Calculated properties

Q: What does HSE06@PBE give for a (010)-oriented surface of ordered Sn0.2Ge0.8S0.2Te0.8 (Cm) (8.4-Å-thick slab)?
A: The electron affinity (EA) is 3.8 eV.

Q: What does PBE give for a (010)-oriented surface of SnBa2 (Pnma) (11.4-Å-thick slab)?
A: The electron affinity (EA) is 2.2 eV.

Task: estimate the SCAN result for the (110) surface of rock-salt SnSe (Fm-3m) (8.4 Å film).
Answer: electron affinity (EA) 3.8 eV
Measurements on SnSe (orthorhombic (GeS-type, Pnma)) find an electron affinity of 4.03 eV ((100) face, photoemission plus optical absorption).

Task: estimate the r²SCAN+D3(BJ) result for a sheet of NbMoReS6 (Cm) (2 layers) (remark: doubtful).
Answer: electron affinity (EA) 4.7 eV

Q: What does r²SCAN give for a (010)-oriented surface of SbPO4 (antimony phosphate) (P21/m) (18.2-Å-thick slab)?
A: The electron affinity (EA) is 2.9 eV.

Task: estimate the BLYP result for a (110)-oriented surface of InN (indium nitride) (F-43m) (3.5-Å-thick slab).
Answer: electron affinity (EA) 4.0 eV
When InN (P63mc) is measured, the electron affinity is 5.8 eV (approximate value).

Q: What does r²SCAN give for the (11-20) surface of In3P2As (P3m1) (10.5 Å film)?
A: The electron affinity (EA) is 4.0 eV.

Task: estimate the WC result for the (11-20) surface of GaAlN2 (R3m) (7.9 Å film).
Answer: electron affinity (EA) 3.8 eV

Q: What does LDA give for the (001) surface of rock-salt PbTe (Fm-3m) (16.4 Å film)?
A: The electron affinity (EA) is 4.1 eV.
As measured, PbTe (Fm-3m) has an electron affinity of 4.6 eV.

Q: What does HSE06@PBE give for a (010)-oriented surface of GaIn2YN4 (Cm) (8.9-Å-thick slab)?
A: The electron affinity (EA) is 3.6 eV.

Q: What does HSE06@PBE give for a 2D slab of 3R-molybdenum disulphide (R3m) (1-layer-thick film) (remark: doubtful: the step to a band edge, which was taken from another method's bands, may not hold here)?
A: The electron affinity (EA) is 3.7 eV.
As measured, MoS2 (P63/mmc) has an electron affinity of 4 eV.

Q: What does r²SCAN give for the (10-10) surface of Sc2InN3 (P-3m1) (8.4 Å film)?
A: The electron affinity (EA) is 3.3 eV.

Task: estimate the PBE result for a (100)-oriented surface of cassiterite (tin dioxide) (7.2-Å-thick slab).
Answer: electron affinity (EA) 6.4 eV
Experimentally, SnO2 (P42/mnm) has an electron affinity of 4.8 eV.

Task: estimate the PBE result for a (11-20)-oriented surface of Ga2NAs (R3m) (5.4-Å-thick slab).
Answer: electron affinity (EA) 4.6 eV

Q: What does PBEsol give for the (0001) surface of A-type Lu2O3 (P-3m1) (5.8 Å film)?
A: The electron affinity (EA) is 3.2 eV.
Experimentally, Lu2O3 (Ia-3) has an electron affinity of 2 eV.

Q: What does rev-vdW-DF2 give for a 2D slab of ordered GeS0.5Se0.5 (Pmc21) (N = 2 layers) (remark: doubtful)?
A: The electron affinity (EA) is 3.6 eV.

Task: estimate the LDA result for the (11-20) surface of InGaAsSb (R3m) (4.4 Å film).
Answer: electron affinity (EA) 3.8 eV

Q: What does HSE06 give for the (010) surface of ScGaAlN3 (Imm2) (6.6 Å film)?
A: The electron affinity (EA) is 2.1 eV.

Q: What does PBE give for a (11-20)-oriented surface of CdPb3Te4 (R-3m) (4.5-Å-thick slab)?
A: The electron affinity (EA) is 3.4 eV.

Task: estimate the optB88-vdW result for a (11-20)-oriented surface of NaYS2 (sodium yttrium sulfide) (R-3m) (6.0-Å-thick slab).
Answer: electron affinity (EA) 3.1 eV

Task: estimate the PW91 result for the (001) surface of GeSiO4 (P21/c) (9.4 Å film).
Answer: electron affinity (EA) 4.7 eV

Q: What does PBE give for a (001)-oriented surface of MgGeO3 (magnesium metagermanate) (C2/m) (5.7-Å-thick slab)?
A: The electron affinity (EA) is 4.9 eV.

Q: What does LDA give for the (0001) surface of β-Si3N4 (P63/m) (4.4 Å film)?
A: The electron affinity (EA) is 5.0 eV.
In the lab, Si3N4 (amorphous) shows an electron affinity of 2.1 eV.

Task: estimate the PBEsol result for a (010)-oriented surface of Ta2O5 (tantala) (Pmmn) (6.5-Å-thick slab).
Answer: electron affinity (EA) 3.7 eV
Experimentally, Ta2O5 (phase not stated) has an electron affinity of 3.3 eV.